{"formula": "tetragonal ZnCu2WO4", "sg": "No. 123", "xc": "vdW-DF-C09", "V/N [Å³/atom]": 10.1}
{"formula": "hexagonal Ca2SbH", "sg": "No. 187", "case": "pressure: 6 GPa", "xc": "LAK", "V/N [Å³/atom]": 30.0}
{"formula": "rutile germania", "sg": "No. 136", "xc": "PBEsol", "V/N [Å³/atom]": 9.7, "experimental value": "volume = 9.20 Å³/atom (diffraction)"}
{"formula": "tetragonal Cs2K3NaO2Te", "sg": "No. 115", "xc": "PBEsol", "V/N [Å³/atom]": 34.8}
{"formula": "trigonal In5BN6", "sg": "No. 157", "xc": "PET-OMat-S (machine-learned potential)", "V/N [Å³/atom]": 13.8}
{"formula": "211 MAX phase vanadium aluminum carbide", "case": "+1% uniaxial strain parallel to [0001]", "xc": "LDA", "V/N [Å³/atom]": 11.5}
{"formula": "LiOH", "sg": "P4/nmm", "case": "-1% biaxial strain in the (001) plane", "xc": "LDA", "V/N [Å³/atom]": 7.9, "experimental value": "unstrained LiOH (P4/nmm): volume = 9.08 Å³/atom (diffraction)"}
{"formula": "orthorhombic TaW2ReSe8", "sg": "No. 25", "xc": "PBE+D3(BJ)", "V/N [Å³/atom]": 19.8}
{"formula": "orthorhombic SrInGa", "sg": "No. 62", "xc": "MACE-MPA-0 (machine-learned potential)", "V/N [Å³/atom]": 27.1}
{"formula": "Pb3HfTi2O9", "sg": "P4/mmm", "xc": "SevenNet-l3i5 (machine-learned potential)", "V/N [Å³/atom]": 13.2}
{"formula": "orthorhombic Ti3W4", "sg": "No. 69", "case": "-0.8% uniaxial strain parallel to [001]", "xc": "PBE", "V/N [Å³/atom]": 16.3}
{"formula": "monoclinic ordered Sn0.75Ge0.25Se2", "sg": "No. 10", "xc": "PBE+D3(BJ)", "V/N [Å³/atom]": 24.7}